DFT results

SCAN0 gives orthorhombic Sr4Sn2PO7 (Cmm2, #35) (far pair) a calculated largest energy gap near the Fermi level of 1.330 eV, a calculated occupied-unoccupied gap of 0.000 eV, a net magnetic moment of the simulation cell (spin only) of 2 μ_B and a largest local magnetic moment (spin contribution) of 0.369 μ_B.
HSEsol predicts that a Bi_Si center in sillimanite (Al2SiO5) (Pnma, #62) (1 in 4) has a calculated largest energy gap near the Fermi level of 3.102 eV, a calculated occupied-unoccupied gap of 1.519 eV, a net magnetic moment of the simulation cell (spin only) of 1 μ_B and a largest local magnetic moment (spin contribution) of 0.375 μ_B. As measured, undoped Al2SiO5 (Pnma) has a band gap of 9.1 eV (single crystal, XPS valence edge plus core-level electron energy loss onset).
SOGGA gives a Pd_Ti center in monoclinic TiS3 (titanium sulfide) (P21/m, #11) (1 in 8) a calculated largest energy gap near the Fermi level of 0.331 eV and a calculated occupied-unoccupied gap of 0.331 eV. In experiments on TiS3 (P21/m), the optical gap is 1.07 eV (at an unstated temperature, from the photocurrent's spectrum, on interconnected ribbons).
mTASK gives a neutral Ti vacancy in Li2BaTiO4 (I-42m) (32-atom cell) a calculated largest energy gap near the Fermi level of 2.679 eV and a calculated occupied-unoccupied gap of 2.410 eV.
hybrid DFT (HSE06) gives Sb substituting for Si in Zn2GeSi2O8 (C2/m) (25% Sb) a calculated largest energy gap near the Fermi level of 2.697 eV and a calculated occupied-unoccupied gap of 0.000 eV.
DFT (r2SCAN) gives a neutral Te_Se center (site 5 of 5) in monoclinic Cd4Hg2Se5Te (Cm, #8) (36-atom cell) a calculated largest energy gap near the Fermi level of 0.344 eV and a calculated occupied-unoccupied gap of 0.344 eV.
hybrid DFT (HSE06) gives Si substituting for B (site 4 of 4) in AlB2P3 (P3m1) (8.33% Si) a calculated largest energy gap near the Fermi level of 0.591 eV and a calculated occupied-unoccupied gap of 0.000 eV.
r²SCAN+rVV10 gives In3Al2Sb5 (I-4m2) a calculated largest energy gap near the Fermi level of 0.680 eV and a calculated occupied-unoccupied gap of 0.680 eV.
GW (G0W0 from r²SCAN) predicts that mullite-type Bi2Al4O9 has a calculated largest energy gap near the Fermi level of 4.471 eV and a calculated occupied-unoccupied gap of 4.471 eV.
RS-DDH predicts that a neutral Cu_i center in rhombohedral CsBeBr3 (cesium beryllium bromide) (R3m, #160) (35-atom cell) has a calculated largest energy gap near the Fermi level of 2.924 eV, a calculated occupied-unoccupied gap of 2.845 eV, a net magnetic moment of the simulation cell (spin only) of 1 μ_B and a largest local magnetic moment (spin contribution) of 0.173 μ_B.
N12 predicts that a neutral Ar_i center in rhombohedral Cs3K2AuAs2 (cesium potassium gold arsenide) (R-3m, #166) (32-atom cell) has a calculated largest energy gap near the Fermi level of 0.544 eV and a calculated occupied-unoccupied gap of 0.544 eV.
hybrid DFT (HSE06) gives monoclinic Zn3SbI3 (Pm, #6) a calculated largest energy gap near the Fermi level of 1.830 eV and a calculated occupied-unoccupied gap of 1.830 eV.
DFT (PBEsol) gives a Pt_Si center in cubic SiN2 (Pa-3, #205) (1 in 8) a calculated largest energy gap near the Fermi level of 3.299 eV and a calculated occupied-unoccupied gap of 3.299 eV.
HSE06+D3(BJ) gives P substituting for Se (site 4 of 5) in Hf2Zr2S3Se5 (P1) (1 in 10) a calculated largest energy gap near the Fermi level of 0.422 eV and a calculated occupied-unoccupied gap of 0.000 eV.
hybrid DFT (HSE06) predicts that a Cl_S center (site 2 of 3) in a sheet of Sn5S6Se4 (1 in 12) has a calculated largest energy gap near the Fermi level of 1.586 eV and a calculated occupied-unoccupied gap of 0.000 eV.
optB88-vdW gives a Sn_Ga center (site 1 of 2) in monoclinic CaGa4O7 (calcium gallium oxide) (C2/c, #15) (1 in 8) a calculated largest energy gap near the Fermi level of 2.409 eV and a calculated occupied-unoccupied gap of 0.000 eV.
DD-PBE0 predicts that monoclinic SrCa2PbTe4 (strontium calcium lead telluride) (P2/m, #10) has a calculated largest energy gap near the Fermi level of 2.771 eV and a calculated occupied-unoccupied gap of 2.771 eV.
PBE0 gives monoclinic Ga5Al3P8 (gallium aluminum phosphide) (Pm, #6) a calculated largest energy gap near the Fermi level of 2.921 eV and a calculated occupied-unoccupied gap of 2.921 eV.
hybrid DFT (HSE06) gives a neutral Sc vacancy in Sc4CdZnO8 (F-43m) (28-atom cell) a calculated largest energy gap near the Fermi level of 2.761 eV, a calculated occupied-unoccupied gap of 0.123 eV, a net magnetic moment of the simulation cell (spin only) of 3 μ_B and a largest local magnetic moment (spin contribution) of 0.641 μ_B.
r²SCAN+D3(BJ)-ATM predicts that a Sn_Ga center (site 1 of 3) in rhombohedral Ga3Al5P7As (R3m, #160) (1 in 9) has a calculated largest energy gap near the Fermi level of 1.550 eV and a calculated occupied-unoccupied gap of 0.000 eV.
DFT (PBEsol) predicts that a neutral V_N center (next to 3 Al and 1 In) in monoclinic In2Al3N5 (indium aluminum nitride) (C2, #5) (30-atom cell) has a calculated largest energy gap near the Fermi level of 2.104 eV and a calculated occupied-unoccupied gap of 0.000 eV.
B1WC gives α-AgGaO2 (R-3m, #166) a calculated largest energy gap near the Fermi level of 1.912 eV and a calculated occupied-unoccupied gap of 1.912 eV. Experimentally, it has a band gap of 2.38 eV (α, delafossite).
PBE0 gives a Nb_Mg center in tetragonal Mg2SiO4 (I41/amd, #141) (1 in 8) a calculated largest energy gap near the Fermi level of 3.336 eV, a calculated occupied-unoccupied gap of 2.311 eV, a net magnetic moment of the simulation cell (spin only) of 2.999 μ_B and a largest local magnetic moment (spin contribution) of 2.083 μ_B. In experiments on undoped Mg2SiO4 (forsterite, olivine, Pnma), the band gap is 8.8 eV (approximate).
DFT-LDA gives a neutral H_i center in orthorhombic HfZrO2Se2 (Pmm2, #25) (24-atom cell) a calculated largest energy gap near the Fermi level of 0.739 eV and a calculated occupied-unoccupied gap of 0.000 eV.
DD-r²SCANH predicts that cubic Cs2LuAgCl6 (cesium lutetium silver chloride) (Fm-3m, #225) has a calculated largest energy gap near the Fermi level of 7.239 eV and a calculated occupied-unoccupied gap of 7.239 eV.
hybrid DFT (HSE06) gives monoclinic CdZn7S6Se2 (Cm, #8) a calculated largest energy gap near the Fermi level of 2.688 eV and a calculated occupied-unoccupied gap of 2.688 eV.
DSH predicts that SiP (P-3m1) has a calculated largest energy gap near the Fermi level of 1.124 eV and a calculated occupied-unoccupied gap of 1.124 eV. Measurements on SiP (Cmc21) find a band gap of 1.71 eV.
PBE0+SOC predicts that a Be_Ge center in rhombohedral GeBi2Te4 (R-3m, #166) (1 in 4) has a calculated largest energy gap near the Fermi level of 0.802 eV and a calculated occupied-unoccupied gap of 0.802 eV. Measurements on undoped GeBi2Te4 (trigonal, R-3m) find a band gap of 0.19 eV.
hybrid DFT (HSE06) gives a S_O center (next to 2 Si) in hexagonal Bi2Si3O9 (P63/m, #176) (1 in 18) a calculated largest energy gap near the Fermi level of 4.616 eV and a calculated occupied-unoccupied gap of 4.616 eV.
HSEsol predicts that hexagonal Rb4KNaSb2 (rubidium potassium sodium antimonide) (P-6m2, #187) has a calculated largest energy gap near the Fermi level of 0.645 eV and a calculated occupied-unoccupied gap of 0.645 eV.
DD-RSH-CAM gives a neutral Sb_P center (site 1 of 4) in monoclinic Ga6P4AsSb (Pm, #6) (24-atom cell) a calculated largest energy gap near the Fermi level of 1.020 eV and a calculated occupied-unoccupied gap of 1.020 eV.
DFT (r2SCAN) gives a K_Ba center in cubic Ba2HfZrO6 (barium hafnium zirconium oxide) (Fm-3m, #225) (1 in 8) a calculated largest energy gap near the Fermi level of 4.016 eV and a calculated occupied-unoccupied gap of 0.000 eV.